## Ti3Ru3IrRh2Al3 (space group Imm2, #44)
r2SCAN results
atomic volume: 13.9 Å³/atom

## PdSn2 (space group Fm-3m, #225), +1.5% uniaxial deformation along [001]
HSE06 results
remark: doubtful: the k-mesh, or the interpolation on it, may be too coarse
atomic volume: 22.7 Å³/atom
measured: unstrained PdSn2 (I41/acd): volume = 21.37 Å³/atom (diffraction)

## Mn2CoZn (space group P4mm), +1.5% biaxial strain in the (100) plane
PET-OMat-S (machine-learned potential) results
atomic volume: 12.1 Å³/atom

## Sr2Mg2Au2SiGe3 (space group C2)
r2SCAN+SOC results
atomic volume: 21.3 Å³/atom

## Ca2PdPtGa4Sn2 (space group Amm2, #38)
PBEsol results
atomic volume: 20.8 Å³/atom

## MgZnCdBeSe4 (space group I-4, #82)
MACE-MPA-0 (machine-learned potential) results
atomic volume: 24.1 Å³/atom

## HfSn2S4Se2 (space group P-3m1, #164)
r2SCAN+rVV10 results
atomic volume: 23.9 Å³/atom

## GaAl3N3P (space group Cm, #8)
PET-MAD-S 1.6 (machine-learned potential) results
atomic volume: 12.8 Å³/atom

## ordered SrS0.25Se0.75 (space group R-3m, #166)
PBEsol results
atomic volume: 28.9 Å³/atom

## MnZn6CoN2 (space group I4/mmm)
PET-OMat-S (machine-learned potential) results
atomic volume: 13.1 Å³/atom

## Ca8N2P2TeSe (space group Amm2, #38)
r2SCAN results
atomic volume: 23.4 Å³/atom

## YTiAl4 (space group F-43m, #216)
N12 results
atomic volume: 17.9 Å³/atom

## HfSn2S6 (space group R-3, #148), under 1 GPa pressure
rVV10 results
atomic volume: 22.9 Å³/atom

## V4AlZn5 (space group P1)
PET-OMat-S (machine-learned potential) results
atomic volume: 14.2 Å³/atom

## ordered PbS0.8Se0.2 (space group I4/mmm, #139)
AM05 results
atomic volume: 26.4 Å³/atom

## ordered In0.75Ga0.25Se (space group R3m, #160), +1.5% biaxial strain parallel to (0001)
r2SCAN+D3(BJ) results
atomic volume: 28.8 Å³/atom

## CrN2 (space group P63/mmc)
r2SCAN0 results
atomic volume: 7.5 Å³/atom

## Sn2Si3Ge3 (space group Pm), +2% uniaxial strain along [001]
BEEF-vdW results
atomic volume: 25.8 Å³/atom

## Y3Cu2Al (space group P4/mmm)
SevenNet-l3i5 (machine-learned potential) results
atomic volume: 21.9 Å³/atom

## Sc2O2ClBr (space group P4mm, #99)
HSE06 results
atomic volume: 18.6 Å³/atom

## Cu3O (space group P-31m, #162)
HISS results
atomic volume: 11.0 Å³/atom

## CsRbK2OI2 (space group I4mm, #107)
r2SCAN results
atomic volume: 39.0 Å³/atom

## rock-salt TaC
r2SCAN results
atomic volume: 11.2 Å³/atom
measured: volume = 11.04 Å³/atom (diffraction)

## RbMgSbI6 (space group P312, #149), under 8 GPa pressure
vdW-DF-C09 results
atomic volume: 33.4 Å³/atom